{"formula": "monoclinic TiNb₃S₈", "sg": "C2/m", "xc": "HISS", "theoretical band gap [eV]": 0.00}
{"formula": "tetragonal AlGaPN", "sg": "I4̄m2", "xc": "PBEsol", "theoretical band gap [eV]": 0.00}
{"formula": "Al5AgS8", "sg": "F-43m", "xc": "TASK", "theoretical band gap [eV]": 2.76}
{"formula": "hexagonal FeSi", "sg": "P6/mmm", "measured": "FeSi (B20 cubic chiral, P213): band gap = 0.06 eV (single crystal, electrical resistivity)", "xc": "HISS", "theoretical band gap [eV]": 0.00}
{"formula": "PdF4", "sg": "I41md", "xc": "MN12-SX", "theoretical band gap [eV]": 3.80}
{"formula": "orthorhombic Pd₅Ag₃", "sg": "Cmmm", "case": "+1.6% [010] uniaxial strain, lateral dimensions fixed", "xc": "WC", "theoretical band gap [eV]": 0.00}
{"formula": "monoclinic Cd₂Ge₂PAs₃", "sg": "C2", "xc": "HSE06", "theoretical band gap [eV]": 0.72}
{"formula": "trigonal Ti₂CN", "sg": "P3̄m1", "xc": "HSE06", "theoretical band gap [eV]": 0.00}
{"formula": "trigonal Ga₂AlN₃", "sg": "P3m1", "case": "at p = 5 GPa", "measured": "Ga2AlN3 (alloy, P63mc): band gap = 4.09 eV (film, photoluminescence peak)", "xc": "HSE06", "theoretical band gap [eV]": 3.82}
{"formula": "orthorhombic Ba₆SrCa₂Zn₃", "sg": "Cmm2", "case": "+3% biaxial strain in (001), no Poisson relaxation", "xc": "mBEEF", "theoretical band gap [eV]": 0.00}
{"formula": "Y2ScRh3Ni3In3", "sg": "Imm2", "case": "+1% biaxial strain in the (010) plane, other dimensions held", "xc": "PBEsol", "theoretical band gap [eV]": 0.00}
{"formula": "monoclinic Au₂Al₂SSe₃", "sg": "C2", "xc": "HSE06", "theoretical band gap [eV]": 2.72}
{"formula": "rhombohedral GeBi₂Se₄", "sg": "R3̄m", "case": "at p = 0.5 GPa", "xc": "LDA", "remark": "doubtful: the gap is so narrow that the bands may be crossed or inverted", "theoretical band gap [eV]": 0.07}
{"formula": "orthorhombic NiAgAl", "sg": "Cmcm", "case": "with the lattice vectors of NiCuAl", "xc": "PBEsol", "theoretical band gap [eV]": 0.00}
{"formula": "Ca5Cu", "sg": "P4/mmm", "xc": "LDA", "theoretical band gap [eV]": 0.00}
{"formula": "LuNa2GaS4", "sg": "I-4", "xc": "DD-RSH-CAM", "theoretical band gap [eV]": 5.26}